DFT results

PET-OMAD-S+D3(BJ) (machine-learned potential) gives rhombohedral ordered Mg0.5Hg0.5S (space group R-3m) (+0.5% biaxial strain in the (0001) plane) an E(ε) − E(0) of 0.284 meV/atom and an average in-plane stress (σxx + σyy)/2 (tensile > 0) of 0.386 GPa.
PET-OMat-S (machine-learned potential) gives rhombohedral Ta2Fe3Ni (space group R-3m) a Hill shear modulus of 92.64 GPa, an isotropic Young's modulus in the Voigt–Reuss–Hill (VRH) scheme of 237.5 GPa, an elastic constant C11 of 325.1 GPa, an elastic constant C12 of 125.4 GPa, an elastic constant C13 of 103.0 GPa and an elastic constant C33 of 319.7 GPa.
PET-MAD-S 1.6 (machine-learned potential) predicts that monoclinic ordered Mo0.25W0.75O3 (space group Pm) (+0.8% biaxial strain in the (001) plane) (remark: without LO-TO splitting) has an ω_max(Γ) of 1001 cm^-1.
DD-RSH-CAM predicts that orthorhombic Cs2SnBrCl3I2 (space group Fmm2) has a theoretical electronic band gap of 3.46 eV.
PET-OMAD-S (machine-learned potential) predicts that TaWGe2Si2 (space group Cmmm) has a heat of formation of -0.28 eV per atom.
rev-vdW-DF2 predicts that kotulskite (PdTe) (space group P63/mmc) (+0.5% biaxial strain in the (0001) plane) has a mean atomic volume of 22.5 Å^3/atom. In the lab, unstrained PdTe (P63/mmc) shows a volume of 21.17 Å³/atom (diffraction).
HISS gives VPd2Pt (space group P4/mmm) a N(E) within ~0.2 eV of EF of 0.392 states/eV per atom, a DOS spin polarization near EF of 12.70 % and a maximum site-projected spin moment of 1.917 Bohr magnetons.
GGA-PBEsol predicts that BeCdGe2P4 (space group I-4) (remark: doubtful) has a mean electronic dielectric constant ε∞ of 12.03 and a zero-frequency electronic refractive index (directional average) of 3.468.
optB88-vdW gives TiCu2Al (space group Fm-3m) (+1.6% biaxial strain in the (001) plane) a N(E) within ~0.2 eV of EF of 0.453 states/eV per atom, an average electron speed at the Fermi level of 4.619 10⁵ m/s, an E(ε) − E(0) of 2.177 meV/atom and an average in-plane stress (σxx + σyy)/2 (tensile > 0) of 1.920 GPa.
PET-OMat-S (machine-learned potential) predicts that rhombohedral ordered Cd0.25Hg0.5Zn0.25Te (space group R3m) (remark: without LO-TO splitting) has an ω_max(Γ) of 167 cm^-1.
r2SCAN+rVV10 predicts that CuCd2As2O8 (space group P-1) (remark: doubtful) has a mh* (harmonic average over directions) of 2.853 m0.
r2SCAN+D4 gives monoclinic ordered In0.25Ga0.5Al0.25As0.25P0.75 (space group Cm) (remark: doubtful: it includes the strain energy of another functional's geometry) a mixing enthalpy with respect to P-42m InGa2AlP4 and P-42m InGa2AlAs4 of 5.269 meV/atom.
GGA-PBEsol predicts that trigonal BaSr2MgSi2O8 (space group P-3m1) has a mean atomic volume of 13.0 Å^3/atom.
GGA-PBEsol predicts that tetragonal Ba4SrAu2S8 (space group I4/mmm) has a mean atomic volume of 26.0 Å^3/atom.
r2SCAN+rVV10 predicts that orthorhombic Ga3B2P5 (space group Imm2) (remark: doubtful) has an average electron effective mass of 0.37 m0.
GGA-PBEsol gives orthorhombic FeRuB2 (space group Imm2) a bulk modulus B of 298 GPa.
mBEEF gives orthorhombic ordered KCaI2.5Br0.5 (space group Amm2) a mean atomic volume of 40.8 Å^3/atom.
GGA-PBEsol predicts that tetragonal In2GaAsSb2 (space group P-4m2) (at 4 GPa) has a theoretical electronic band gap of 0.00 eV.
AFQMC predicts that orthorhombic GaAsO4 (space group Cmmm) has a cohesive energy per atom of 4.502 eV per atom.
GGA-PBEsol predicts that tetragonal Cs3AgAuCl2Br3 (space group I4mm) has a mean atomic volume of 35.6 Å^3/atom.
HSE predicts that tetragonal SrAg2S2 (space group I41/amd) has a mean atomic volume of 24.3 Å^3/atom.
vdW-DF-cx gives zinc-blende SrO a mean atomic volume of 21.4 Å^3/atom. Experiment gives SrO (Fm-3m) a volume of 17.18 Å³/atom (diffraction).
GGA-PBEsol predicts that cubic SrTiF6 (space group Fm-3m) has a Hill shear modulus of 19.54 GPa, an isotropic Young's modulus in the Voigt–Reuss–Hill (VRH) scheme of 52.29 GPa, an elastic constant C11 of 141.4 GPa, an elastic constant C12 of 9.90 GPa and an elastic constant C44 of 5.89 GPa.
MACE-MPA-0 (machine-learned potential) predicts that GeSi3 (space group I-42d) has a heat of formation of 0.01 eV per atom.
r²SCAN predicts that monoclinic Ca4Al3CoO10 (space group C2) has a ρ of 3.713 g/cm³, a ⟨dNN⟩ of 1.916 Å, a length of lattice vector a of 15.48 Å, a cell parameter along the b axis of 5.201 Å, a lattice parameter c of 5.433 Å and a conventional unit cell angle β of 109.7 °.
HISS gives monoclinic In3AlP3Bi (space group Cm) an average electron effective mass of 0.09 m0.
GGA-PBEsol gives rhombohedral KCu2BiCl6 (space group R-3) a mean electronic dielectric constant ε∞ of 3.862, a zero-frequency electronic refractive index (directional average) of 1.965 and a birefringence (ne − no) of -0.392.
WC predicts that tetragonal Si7C (space group P-4m2) (+1% biaxial strain in the (001) plane, other dimensions held) has a N(E) within ~0.2 eV of EF of 0.043 states/eV per atom.
GGA-PBEsol gives cubic Ti2WRu (space group Fm-3m) a mean atomic volume of 14.8 Å^3/atom.
GGA-PBEsol gives Ti3Si (space group Pm-3n) a N(E) within ~0.2 eV of EF of 1.466 states/eV per atom.
r²SCAN predicts that GaB2P2Sb (space group P3m1) (remark: without LO-TO splitting) has an ω_max(Γ) of 717 cm^-1.
PET-MAD-S 1.6 (machine-learned potential) predicts that cubic ZrPdCuSn (space group F-43m) (remark: without LO-TO splitting) has an ω_max(Γ) of 169 cm^-1.